Experiment gives Gd2O3 (Ia-3) a band gap of 5.4 eV (at an unstated temperature).
Q: What does r²SCAN give for hexagonal gadolinium oxide in P-3m1?
A: The calculated widest band gap in the vicinity of the Fermi level is 4.118 eV and the calculated energy separation between the highest filled and lowest empty states is 4.118 eV.

Task: estimate the optB88-vdW result for Hf3Zr2CN4 in R3m.
Answer: density of states within about 0.4 eV of the Fermi energy 0.286 states/eV per atom

Q: What does HSE06 give for the (10-10) surface of In2AlPAs2 in P-3m1 (10.0 Å film)?
A: The density of states within about 0.2 eV of the Fermi energy is 0.205 states/eV per atom.

Task: estimate the PBEsol result for ordered LiMg0.5Zn0.5N in R3m.
Answer: hole effective mass (harmonic mean over directions) 0.462 m_0, G_VRH 86.72 GPa, VRH Young's modulus 206.7 GPa, c11 223.6 GPa and c12 49.43 GPa

Q: What does HSEsol give for the (100) BeCd3S4 surface in I-42m (14.0 Å film)?
A: The electron affinity is 5.17 eV.

Q: What does r2SCAN+rVV10 give for a neutral interstitial F atom (F_i) in W6PCl17 in Imm2 (24-atom cell)?
A: The largest atomic shift in the host crystal is 1.021 Å.

Q: What does MS2 give for HfTi2N3 in C2/m?
A: The density of states within about 0.4 eV of the Fermi energy is 0.385 states/eV per atom.

Q: What does SG4 give for Cu2GeS3 in Imm2?
A: The density of states within about 0.4 eV of the Fermi energy is 0.135 states/eV per atom.

Task: estimate the r²SCAN result for a neutral interstitial Ar atom (Ar_i) in La2AuGe in P2_1/m (32-atom cell, from the pure elements).
Answer: formation enthalpy 3.36 eV

Q: What does HSE06 give for a neutral missing Si atom (v_Si) in Ba3SiCl2 in Immm (30-atom cell)?
A: The calculated energy separation between the highest filled and lowest empty states is 0.000 eV.

Task: estimate the PBEsol result for TiNb2Mn3 in P4/mmm.
Answer: mean atomic volume 13.5 Å³/atom

Q: What does rev-vdW-DF2 give for a Hg-for-Zn substitution (Hg_Zn) in Zr3Pt2PdZn3 in P31m (1 in 9) (remark: doubtful: it includes the strain energy of another functional's geometry)?
A: The energy of substitution is 0.50 eV.